Compound, Symmetry, Theory, Remark, net magnetization [μB/atom], lab value
CuNbF₆, #148, r²SCAN+rVV10, -, 0.00, -
Sr₂CoSi₂O₇, #113, r²SCAN+U, -, 0.00, "saturation moment per atom = 0.2917 μB (single crystal, in a saturating field, 2 K, high-field magnetization up to 32 T)"
InAl4Sb5, I-4, r²SCAN+rVV10, -, 0.00, -
3R-AgScO₂, -, DFT-r2SCAN, -, 0.00, -
HgZnO₂, #166, DFT-r2SCAN, -, 0.00, -
Sc₃Fe₈Al, #160, DFT-r2SCAN, the magnetic order is undecided, 0.00, -
monoclinic gallium(II) telluride, #12, r²SCAN+rVV10, -, 0.00, -
lepidocrocite (ferric oxyhydroxide), #63, r²SCAN+U+rVV10, -, 0.00, -
Nb₃O, #167, DFT-r2SCAN, -, 0.00, -
D03 triiron silicide, -, OFR2, -, 1.24, saturation moment per atom = 1.2 μB (saturation magnetization)
AgTiF6, P-1, DFT-r2SCAN, -, 0.00, -
TiTaSi, Fmmm, DFT-r2SCAN, -, 0.00, -
SmCoAsO, P4/nmm, DFT-r2SCAN, 4f moments left out; the magnetic order is undecided, 0.14, -
Ni₂FeSbO₆, #146, r²SCAN+U, -, 0.00, -
MnOs, #221, DFT-r2SCAN, -, 1.51, -
NaMn₃S₆, #164, r²SCAN+rVV10, -, 1.00, -